{"compound": "Ti2CoSb", "space_group": "P21/m", "method": "DFT-PBEsol", "DOS near E_F (about ±0.4 eV) [states/eV per atom]": 0.843}
{"compound": "MgAuB4 (magnesium gold boride)", "space_group": "P6/mmm, No. 191", "system": "(2+2) SL", "method": "DFT-PBEsol", "DOS near E_F (about ±0.4 eV) [states/eV per atom]": 0.280}
{"compound": "CoPdNi6Ge4 (cobalt palladium nickel germanide)", "space_group": "P4mm, No. 99", "system": "(2+2) SL", "method": "DFT-PBEsol", "DOS near E_F (about ±0.4 eV) [states/eV per atom]": 0.499}
{"compound": "rock-salt indium monoselenide", "space_group": "Fm-3m, No. 225", "method": "HSE12s", "DOS near E_F (about ±0.4 eV) [states/eV per atom]": 0.406}
{"compound": "MgAgAs (magnesium silver arsenide)", "space_group": "P4/nmm, No. 129", "method": "DFT (LDA)", "DOS near E_F (about ±0.4 eV) [states/eV per atom]": 0.131}
{"compound": "gold", "space_group": "Im-3m, No. 229", "method": "DFT (LDA)", "DOS near E_F (about ±0.4 eV) [states/eV per atom]": 0.272}
{"compound": "Sc2Pt2Pd2ZnCd", "space_group": "P-4m2, No. 115", "system": "(2+2) SL", "method": "DFT-r2SCAN", "DOS near E_F (about ±0.4 eV) [states/eV per atom]": 0.415}
{"compound": "CuPdAu2Ni2Sn4", "space_group": "P3m1, No. 156", "system": "(1+1) SL", "method": "LAK", "DOS near E_F (about ±0.4 eV) [states/eV per atom]": 0.299}
{"compound": "Zr2WSiGe", "space_group": "Pmc2_1, No. 26", "system": "(2+2) SL", "method": "MGGAC", "DOS near E_F (about ±0.4 eV) [states/eV per atom]": 0.315}
{"compound": "Mo3W3Si2 (molybdenum tungsten silicide)", "space_group": "R32, No. 155", "system": "(1+1) SL", "method": "PBEsol+SOC", "DOS near E_F (about ±0.4 eV) [states/eV per atom]": 0.469}
{"compound": "PtPdCo3", "space_group": "Imm2", "method": "DFT-r2SCAN", "DOS near E_F (about ±0.4 eV) [states/eV per atom]": 0.826, "spin polarisation near the Fermi level [%]": -66.11, "max. atomic spin moment m_s [μB]": 2.042}
{"compound": "HfTiCo2Pd2In2", "space_group": "P4mm, No. 99", "system": "(1+1) SL", "method": "DFT-PBEsol", "DOS near E_F (about ±0.4 eV) [states/eV per atom]": 0.656, "spin polarisation near the Fermi level [%]": 9.15, "max. atomic spin moment m_s [μB]": 0.633}
{"compound": "scandium monotelluride", "space_group": "P6_3/mmc, No. 194", "method": "DFT-HSE06", "DOS near E_F (about ±0.4 eV) [states/eV per atom]": 0.491}
{"compound": "B1 indium phosphide", "method": "SOGGA", "DOS near E_F (about ±0.4 eV) [states/eV per atom]": 0.470, "polycrystalline shear modulus in the Voigt-Reuss-Hill approximation [GPa]": 39.25, "polycrystalline Young's modulus (Hill) [GPa]": 102.8, "elastic tensor component C11 [GPa]": 181.1, "elastic tensor component C12 [GPa]": 43.92, "elastic tensor component C44 [GPa]": 26.54, "expt.": "InP (F-43m): shear modulus 34.3 GPa (isotropic average of measured elastic constants), Young's modulus 89 GPa"}
{"compound": "HfTiV6", "space_group": "P21/m", "system": "2 + 2 superlattice", "method": "DFT-PBEsol", "DOS near E_F (about ±0.4 eV) [states/eV per atom]": 1.560}
{"compound": "MnP-type zirconium monotelluride", "method": "LAK", "DOS near E_F (about ±0.4 eV) [states/eV per atom]": 0.428}
{"compound": "Hf-Nb compound HfNb2", "space_group": "Cmcm, No. 63", "method": "optB86b-vdW", "DOS near E_F (about ±0.4 eV) [states/eV per atom]": 1.344}
{"compound": "Ti-Rh compound Ti2Rh", "space_group": "C2/m, No. 12", "method": "DFT (LDA)", "DOS near E_F (about ±0.4 eV) [states/eV per atom]": 1.066}
{"compound": "Zn-Co-Pd compound ZnCoPd6", "space_group": "P-3m1, No. 164", "system": "(2+2) SL", "method": "DFT-r2SCAN", "DOS near E_F (about ±0.4 eV) [states/eV per atom]": 0.966, "spin polarisation near the Fermi level [%]": -37.10, "max. atomic spin moment m_s [μB]": 2.203}
{"compound": "LaCoGe2Si", "space_group": "I4mm, No. 107", "method": "HISS+SOC", "DOS near E_F (about ±0.4 eV) [states/eV per atom]": 0.255}
{"compound": "SrCaIr2O6 (strontium calcium iridium oxide)", "space_group": "C2/m, No. 12", "system": "(2+2) SL", "method": "OFR2", "DOS near E_F (about ±0.4 eV) [states/eV per atom]": 0.457, "spin polarisation near the Fermi level [%]": -9.30, "max. atomic spin moment m_s [μB]": 0.477}
{"compound": "Sc2Rh4Ni2BC", "space_group": "P4/mmm, No. 123", "system": "(1+1) SL", "method": "AM05", "remark": "doubtful: the average over energy may be far from the value at the Fermi level itself, and can even change the other way", "DOS near E_F (about ±0.4 eV) [states/eV per atom]": 0.496}
{"compound": "CdHgSe2 (cadmium mercury selenide)", "space_group": "P4/nmm, No. 129", "system": "(4+4) SL", "method": "DFT-HSE06", "DOS near E_F (about ±0.4 eV) [states/eV per atom]": 0.262}
{"compound": "hexagonal titanium diboride", "method": "r2SCAN+rVV10", "DOS near E_F (about ±0.4 eV) [states/eV per atom]": 0.136}
{"compound": "PdTeSe", "space_group": "P3m1, No. 156", "system": "(1+1) SL", "method": "r2SCAN+D3(BJ)", "DOS near E_F (about ±0.4 eV) [states/eV per atom]": 0.416, "polycrystalline shear modulus in the Voigt-Reuss-Hill approximation [GPa]": 20.09, "polycrystalline Young's modulus (Hill) [GPa]": 54.80, "polycrystalline Poisson's ratio ν (Hill average)": 0.363, "v_L (polycrystal) [km s⁻¹]": 3.439, "polycrystalline transverse sound velocity [km s⁻¹]": 1.593}
{"compound": "Co-Ni-Ga compound CoNiGa2", "space_group": "P4/mmm, No. 123", "system": "(4+4) SL", "method": "DFT-r2SCAN", "DOS near E_F (about ±0.4 eV) [states/eV per atom]": 0.502}
{"compound": "TaNbRu2Co2Al2", "space_group": "P-4m2, No. 115", "system": "(1+1) SL", "method": "LDA+SOC", "DOS near E_F (about ±0.4 eV) [states/eV per atom]": 0.753, "max. atomic spin moment m_s [μB]": 0.568, "maximum absolute site-resolved orbital moment m_orb [μB]": 0.023}
{"compound": "VMoMnGe (vanadium molybdenum manganese germanide)", "space_group": "F-43m, No. 216", "method": "DFT-PBEsol", "remark": "not the ground state", "DOS near E_F (about ±0.4 eV) [states/eV per atom]": 0.911, "spin polarisation near the Fermi level [%]": -10.88}
{"compound": "V-Pd-Ir compound VPdIr4", "space_group": "C2/m, No. 12", "method": "HISS+SOC", "DOS near E_F (about ±0.4 eV) [states/eV per atom]": 0.695}
{"compound": "NbSeS", "space_group": "P3m1", "system": "3 + 3 superlattice", "method": "r2SCAN+D3(BJ)", "DOS near E_F (about ±0.4 eV) [states/eV per atom]": 0.527}
{"compound": "Ba-Sr-Zn-Bi compound BaSrZn4Bi4", "space_group": "Pmmn, No. 59", "system": "(2+2) SL", "method": "DFT-r2SCAN", "remark": "doubtful: the k-mesh, or the interpolation on it, may be too coarse", "DOS near E_F (about ±0.4 eV) [states/eV per atom]": 0.271}
{"compound": "Nb-Ni compound NbNi2", "space_group": "Fd-3m, No. 227", "method": "TM", "DOS near E_F (about ±0.4 eV) [states/eV per atom]": 1.419}